Calculated properties

| Compound | Space group | Case | Theory | Remark | Result | experiment |
|---|---|---|---|---|---|---|
| Al2TeSe | - | sheet, two layers, turned 180°, Se over a hollow | HSE06@PBE | doubtful | ionisation energy 5.46 eV | - |
| GaIn2Se4 | - | nanosheet | r2SCAN+D3(BJ) | - | electronic DOS in a window of about ±0.2 eV centered on the Fermi energy 0.431 states/eV per atom | - |
| trigonal HfS2Se2Ti | P3m1 | - | r2SCAN+D3(BJ) | - | ρ 5.619 g/cm^3; average distance from each atom to its closest neighbor 2.521 angstrom; cell length a 3.587 angstrom; length of lattice vector c 11.89 angstrom; average distance d_avg from S to the 3 nearest atoms 2.474 angstrom | - |
| rhombohedral Au2Bi2Cl2NP | R3m | m/n superlattice, m = 2, n = 2 | rVV10 | - | electronic DOS in a window of about ±0.4 eV centered on the Fermi energy 0.409 states/eV per atom | - |
| Cu2PdSn | Pmn21 | - | PET-OMat-S (machine-learned potential) | - | Voigt–Reuss–Hill shear modulus 37.74 GPa; Young's modulus E in the Hill approximation 102.7 GPa; highest zone-center phonon frequency of the computed cell 201.7 cm-1; Poisson's ratio (Hill) 0.360; longitudinal sound velocity v_l (polycrystalline) 4.225 km s⁻¹; aggregate shear-wave velocity V_S 1.974 km s⁻¹ | - |
| ZnCdHg2S4 | P3m1 | 2 + 2 superlattice | PBEsol | - | ρ 6.196 g/cm^3; average distance from each atom to its closest neighbor 2.454 angstrom; cell length a 4.046 angstrom; length of lattice vector c 26.75 angstrom; average distance d_avg from Cd to the 4 nearest atoms 2.504 angstrom; average distance d_avg from Zn to the 4 nearest atoms 2.396 angstrom | - |
| trigonal GeHg2N4Si | P3m1 | m/n superlattice, m = 1, n = 1 | MACE-MPA-0 (machine-learned potential) | - | mean atomic volume 13.4 Å³/atom | - |
| tetragonal Co4Mn2SbTi | P4/mmm | m/n superlattice, m = 1, n = 1 | PET-OMat-S (machine-learned potential) | - | mean atomic volume 13.0 Å³/atom | - |
| SeTeW | - | nanosheet, 180°-twisted bilayer, Te-on-Se stacking | optB86b-vdW | doubtful | ionisation energy 5.46 eV | - |
| hexagonal CNNb2 | P-6m2 | m/n superlattice, m = 4, n = 4 | r2SCAN | - | electronic DOS in a window of about ±0.4 eV centered on the Fermi energy 0.453 states/eV per atom | - |
| BiSbSe2Te | - | sheet, two layers, turned 180°, Se over Sb | LDA | - | calculated direct band gap 0.571 eV | - |
| PtSe2 | - | nanosheet, bilayer, 0° twist, Se atop Pt | PBE+D3(BJ) | - | binding energy per unit area between the two layers 0.443 J m⁻² | - |
| monoclinic GaInSSe | Pm | m/n superlattice, m = 3, n = 3 | PBEsol | doubtful: the k-points may have missed a band edge, or a crossing of bands | m_e* 0.27 m_0 | - |
| S2W | - | nanosheet, 180°-twisted bilayer, S-on-W stacking | LDA | - | binding energy per unit area between the two layers 0.204 J m⁻² | - |
| orthorhombic Mo2P4TaW | Pmm2 | - | r2SCAN | - | electronic DOS in a window of about ±0.4 eV centered on the Fermi energy 0.407 states/eV per atom | - |
| HfSSe | - | nanosheet, bilayer, 180° twist, S on top of S | LDA | - | binding energy per unit area between the two layers 0.170 J m⁻² | - |
| trigonal Mg6O4SSe | P-3m1 | m/n superlattice, m = 1, n = 1 | SevenNet-l3i5 (machine-learned potential) | - | Voigt–Reuss–Hill shear modulus 42.90 GPa; Young's modulus E in the Hill approximation 114.7 GPa; elastic stiffness constant C11 182.6 GPa; elastic stiffness constant C12 111.0 GPa; elastic stiffness constant C13 69.44 GPa; elastic stiffness constant C33 195.3 GPa | - |
| V3Mn3SnPb | P3m1 | 2 + 2 superlattice | PBEsol | - | mean atomic volume 14.4 Å³/atom | - |
| In2AlGaO6 | P-6m2 | 1 + 1 superlattice | MACE-MPA-0+D3(BJ) (machine-learned potential) | - | mean atomic volume 11.4 Å³/atom | - |
| tetragonal AlN3Sc2 | I4/mmm | - | SCAN | doubtful: it includes the strain energy of another functional's geometry | E_f -1.84 eV atom⁻¹ | - |
| PdRuCo8 | P2/m | 1 + 1 superlattice | PBEsol | - | E_f 0.10 eV atom⁻¹ | - |
| monoclinic Ge2HfSi2Ti | P2 | m/n superlattice, m = 2, n = 2 | PBE | - | ρ 7.346 g/cm^3; average distance from each atom to its closest neighbor 2.617 angstrom; cell length a 6.192 angstrom; unit-cell edge length b 5.043 angstrom; length of lattice vector c 6.196 angstrom; angle β between the conventional lattice vectors a and c 91.57 deg | - |
| trigonal SSeW | P-3m1 | m/n superlattice, m = 2, n = 2 | GW (G0W0 from PBE) | - | calculated E_g 1.14 eV | SSeW (P3m1): optical gap 1.89 eV (film, 1 layer, 4 K, reflectance contrast and photoluminescence) |
| InSbSe2Te | - | sheet, two layers, turned 180°, Te over Se | r2SCAN | doubtful: the gap is so narrow that the bands may be crossed or inverted | calculated E_g 0.10 eV | - |